Computed values

crystal & space group & system & theory & remark & result & experiment \\
\hline
CuAu-I ordered InGaAs2 & P-4m2 & interstitial As, In and Ga in alternate (001) planes (the real alloy is mostly random), charge +1, atom: As with 1 Ga at 2.33 Å and 2 As at 2.44 Å, part of the defect & r2SCAN ΔSCF & such values missed their lab check; one k-point can split like atoms by about 0.3 eV & As 3d binding energy shift with respect to the pristine bulk 0.65 eV; initial-state contribution to the As 3d core-level shift relative to the perfect crystal 0.62 eV; final-state contribution to the As 3d core-level shift relative to the perfect crystal 0.03 eV & - \\
amorphous In-Ga-Zn-O (In:Ga:Zn = 3:1:2) & - & In atom (with a share of the trapped electrons; neighbours O at 2.14, 2.18 and 2.28 Å; nearest metal Zn at 2.88 Å; 1.65 Å from the defect) at an O vacancy (charge 0; the missing O was bonded to 1 In and 3 Zn; nearest metals In at 1.7 Å, Zn at 2.0 Å, Zn at 2.3 Å, Zn at 2.5 Å and Zn at 3.4 Å) & r2SCAN & not checked against measurements; a learned potential made the glass; it may ionize in a larger cell; with the core hole its sign may differ & initial-state contribution to the In 1s binding energy shift from the average over In atoms in the defect-free film 0.35 eV; initial-state In 1s core-level shift (CLS) from the same atom's binding energy in the pristine structure 0.35 eV & - \\
amorphous indium gallium oxide with an atomic In:Ga ratio of 1:2 & - & In atom (bonded to 5 O; 3.02 Å from the defect) at interstitial H (charge -1; as H on metal; nearest metals In at 1.8 Å, In at 2.0 Å, Ga at 2.8 Å, In at 3.0 Å and In at 3.6 Å) & HSE06 on r2SCAN geometries & such values missed their lab check, which had only other elements; a learned potential made the glass; usually not the lowest form at this charge; includes a lasting rearrangement of the glass & C_Q(¹¹⁵In) 168 MHz & - \\
reaction Pt(CO)$_3$(PH$_3$)(g) → Pt(CO)$_2$(PH$_3$)(g) + CO(g) & - & - & B2GP-PLYP-D3(BJ)//ωB97X-D3(BJ) & not checked against measurements & ΔE$_{diss}$(0 K) 0.83 eV & - \\
Rh & Fm$\bar{3}$m, No. 225 & freestanding 0.44 nm thick membrane with (111) surface orientation, made, 2 atomic layers & r2SCAN & the relaxation wasn't fully converged; magnetic here, unlike the bulk, perhaps spuriously; its moments are unsure; another spin state competes & Fermi-level DOS per atom 1.66 states/(eV atom) & - \\
RuCpEt(CO)2 adsorbed on bare θ-TaN(0001), ending in Ta & - & coverage 1.12 per nm², reacted: split into RuC7H5O2 (on Ta) and C2H5 (on Ta), 1 Ru-C bond opened & vdW-DF2 & the same calculation in r2SCAN+rVV10 missed its lab check; the surface is metastable, as it has a lower form; other products may be lower & reactive adsorption energy from the gas (negative if exothermic) -5.10 eV & - \\
amorphous In-Ga-Zn-O (In:Ga:Zn = 10:1:1) & - & O atom (neighbours In at 2.01 Å (which has 6 O), In at 2.05 Å (6 O), In at 2.22 Å (5 O)), defect-free, quenched sample 4, 1 eV broadening, energy scale calibrated to ZnO's measured peak & r2SCAN with half a core hole & such values missed their lab check; a learned potential made the glass & onset energy of the oxygen K-edge NEXAFS spectrum at the 0.25 Mb level 531.17 eV; center of gravity of the O K-edge absorption from 528 to 548 eV 538.34 eV; O K-edge XAS peak position (1st of 3 peaks) 533.8 eV; E$_{peak}$ (O K-edge XAS, 2nd of 3 peaks) 536.5 eV; O K-edge absorption peak energy (3rd of 3 peaks) 541.0 eV & - \\
clean (110) surface of NiAl & - & surface Al atom (bonded to 6 Ni and 4 Al, and to O of the adsorbate; 0.1 Å above the adsorbate-free surface's top heavy atom; one of 2 alike) beside intact adsorbed O3, coverage 1.08 per nm² & r2SCAN ΔSCF on r2SCAN+rVV10 geometries & its lab check passed, but had no case like this; at best metastable, as a reacted form is lower & Al 2p3/2 BE shift from the substrate signal 0.37 eV; initial-state part of BE(Al 2p3/2) − BE(substrate Al 2p3/2) 0.42 eV; final-state component of the Al 2p3/2 CLS (referenced to the substrate line) -0.05 eV & - \\
aqueous conversion of [ReO3(OH)(H2O)] (distorted trigonal bipyramidal, singlet) to [ReO3(OH)] (tetrahedral, singlet) & - & balanced by liquid water & LC-ωPBE-D3(BJ)/SMD//B3LYP-D4 with no outer waters & not checked against measurements & standard free energy change ΔG° at 25 °C -14.7 kJ mol⁻¹ & - \\
H-terminated 4H-SiC(000$\bar{1}$) & - & reaction H* + H* → H2(g) (recombinative desorption) at two neighbouring top atoms (C-H and C-H), 0.98 nm² cell & r2SCAN+rVV10 & not checked against measurements & energy of reaction to the separated products 4.14 eV & - \\
free-standing (001) slab of monoclinic (P21/c) HfO$_2$ with 6 cation layers & - & with 2 HF taken up on each face per 26 Å² cell & r2SCAN+rVV10 & the same calculation in HSE06 missed its lab check; sensitive to the arrangement of H; the k-mesh can miss a band edge & depth of the bulk valence band maximum below the higher of the two surface vacuum levels 7.92 eV; ionisation energy I from bulk E$_v$ at the face with lower E$_{vac}$ 7.35 eV & - \\
elementary step IrCl3* + * → IrCl2* + Cl* on Ir(111) & - & - & harmonic transition-state theory on rev-vdW-DF2 & this method missed its lab check on barriers; it probably has a faster way to split & base-10 logarithm of the forward reaction rate constant in s⁻¹ at 200 °C 9.5; base-10 logarithm of the forward reaction rate constant in s⁻¹ at 300 °C 10.1; base-10 logarithm of the forward reaction rate constant in s⁻¹ at 400 °C 10.5; base-10 logarithm of the reactive sticking coefficient at 300 °C 0.0 & - \\
the gas-phase dissociative electron attachment e⁻ + PhNHMe → C7H8N (SMILES C[N]c1ccccc1) + H⁻ & - & parent molecule: N-methylaniline & B2GP-PLYP-D3(BJ)//ωB97X-D3(BJ) & not checked against measurements; spin-contaminated & 0 K thermochemical limit for the reaction 3.35 eV & - \\
aqueous cleavage of the Ti-N bond of Ti(OOH)(OH)2-NHTi(OH)3 (a cluster model of titanium nitride in peroxide) by HCl & - & 3 further explicit waters, etchant at 1 mol/L, its parts already together, a path on which the metal first binds the new group & LC-ωPBE-D3(BJ)/SMD//B3LYP-D4 & this method missed its lab check; the metal has fewer neighbors than in many solids, so may react far more easily than its film; the metal may hold too few waters; ωB97M-V's barriers on metals are below measured ones; forms with a further bridge, which can be much lower, were left out & activation free energy at 25 °C (largest rise from the reactants or any earlier minimum) 40.5 kJ mol⁻¹; log10 of the Eyring rate constant per bond (s⁻¹) at 25 °C and 1 M preassociated etchant 5.7 & - \\
the reactant complex of the gas-phase ligand exchange Pt(CH3)2(cod) + BH3 → PtH(CH3)(cod) + BH2CH3 & - & singlet; cod: 1,5-cyclooctadiene & ωB97X-D3(BJ) & - & B-C bond distance (bond that forms during the reaction) 2.99 Å; Mayer bond order of the B–C bond formed in the reaction 0.04 & - \\
vacuum-separated Hf$_{0.5}$Zr$_{0.5}$O$_2$ (001) slab containing 6 cation planes and constructed from the non-centrosymmetric orthorhombic structure (space group Pca2_1) & - & polar axis c, Hf and Zr in alternate planes, 1×2 cell, with 2 × (OH⁻ added on the positive face and H⁺ added on the negative face), doped with 2 Y for Hf and 1 O vacancy per 53 Å² cell, dopants in the outermost cation layer at the polarization's positive face & r2SCAN on r2SCAN+rVV10 geometries & not checked against measurements; includes a lasting rearrangement of the host; sensitive to the arrangement of H & dopant-induced shift in the vacuum-level step ΔE$_{vac}$ (P+ surface minus P− surface) 0.13 eV & - \\
gas-phase reaction ZnMe(NHiPr) → ZnMe + NHiPr & - & - & r2SCAN-D4//PBE0-D3(BJ) & not checked against measurements & bond dissociation enthalpy at 298 K 307.8 kJ mol⁻¹ & - \\
TaCl$_4$ & C2/m, No. 12 & - & rev-vdW-DF2 & - & V/N 24.7 Å³ per atom & volume = 24.57 Å³/atom (diffraction) \\
tetragonal Pb$_{0.833}$Sr$_{0.167}$TiO$_3$ with a 180° domain wall parallel to (100) & - & one random arrangement of 180 sites & HSE06 on r2SCAN+rVV10 geometries & not checked against measurements; may not be converged with the cell's length & mean domain-wall motion barrier (rigid planar wall, one step) 80 mJ/m² & - \\
[Sn(OH)$_3$]⁻ in aqueous solution & - & trigonal pyramidal, singlet & ωB97M-V/SMD//B3LYP-D4 with no outer waters & - & lowest Wiberg index between tin and a hydroxo ligand 0.56; maximum tin–hydroxide bond order (Wiberg) 0.57 & - \\
amorphous indium zinc oxide with an atomic In:Zn ratio of 5:1 & - & Zn atom (bonded to 4 O; 3.56 Å from the defect) at an O vacancy holding two H (charge +2; as one H on metal and a hydroxyl; the missing O was bonded to 4 In and 1 Zn; nearest metals Zn at 2.0 Å, In at 2.3 Å, In at 2.6 Å, In at 2.7 Å and In at 2.8 Å) & r2SCAN & not checked against measurements; a learned potential made the glass; without the cell's charged background, about 0.2 eV higher per unit of positive charge; with the core hole its sign may differ & initial-state contribution to the Zn 1s binding energy shift from the average over Zn atoms in the defect-free film 0.06 eV; initial-state Zn 1s core-level shift (CLS) from the same atom's binding energy in the pristine structure 0.22 eV & - \\
clean amorphous InGaZnO$_4$ & - & Si atom (bonded to N and 3 C; one of 2 alike) of intact adsorbed SiMe3(NHSiMe3), coverage 0.86 per nm² & r2SCAN+rVV10 & one small patch, and a learned potential made the glass; a bond of the surface opens & bond length d(Si-N) 1.84 Å; length of the shortest silicon–carbon bond 1.85 Å; maximum Si–C bond length 1.86 Å; height relative to the topmost heavy atom of the surface before adsorption 0.6 Å & - \\
gas-phase reaction PH2(NHMe) → PH + MeNH2 & - & - & r2SCAN-D4//PBE0-D3(BJ) & not checked against measurements; the products need a change of spin & one-step enthalpy of the transition state relative to the reactants at 298 K 216.6 kJ mol⁻¹ & - \\
RuO$_2$(110)-supported Ir_2 cluster (bare support) & - & lowest form found, unreacted with the surface & r2SCAN+rVV10 & this method missed its lab check; rests on an intact structure that is metastable against reacting with the surface; the slab's magnetism may be an artefact; a cluster changed between flat and heaped in this method & energy per atom to break the cluster up completely into isolated adatoms on the surface 0.75 eV; binding energy of one atom to the rest of the adsorbed cluster, relative to an isolated adatom (positive if bound) 1.50 eV; ΔE per atom relative to bulk metal 2.88 eV; E$_{bind}$ per atom, free-atom reference (positive = stable) 4.70 eV & - \\